Band gap, by material and method

NiBr2 (R-3m). Calculations give 3.41 eV with HSE06 hybrid DFT, 0.22 eV with DFT-LDA, 0.63 eV with DFT (PBE), 0.59 eV with PBE+D3(BJ), 0.51 eV with WC, 1.60 eV with r2SCAN meta-GGA, 4.75 eV with r²SCAN0 and 0.37 eV with vdW-DF-C09. Measurements give 3.5 eV (single crystal, 100 K, photoconductivity).

NiCl2 (R-3m). Calculations give 4.26 eV with HSE06 hybrid DFT and 1.20 eV with DFT (PBE). Measurements give 4.7 eV.

Chevrel-phase SnMo6Se8. Calculations give 0.00 eV with r²SCAN+rVV10, 0.00 eV with r2SCAN meta-GGA, 0.00 eV with DFT (PBEsol) and 0.00 eV with HSE06 hybrid DFT. Experiment gives 0 eV (PbMo6S8 type, a metal, no gap).

CsGdCdSe3 (Cmcm). Calculations give 1.50 eV with revPBE+D3, 3.75 eV with PBE0, 3.11 eV with HSE06, on the r²SCAN+rVV10 structure, 3.07 eV with HSE06 hybrid DFT, 1.43 eV with DFT-LDA, 2.88 eV with LAK, on the r²SCAN+rVV10 structure, 1.37 eV with DFT (PBE) and 1.31 eV with optB88-vdW. Experiment gives 2.6 eV (single crystal, (010) face).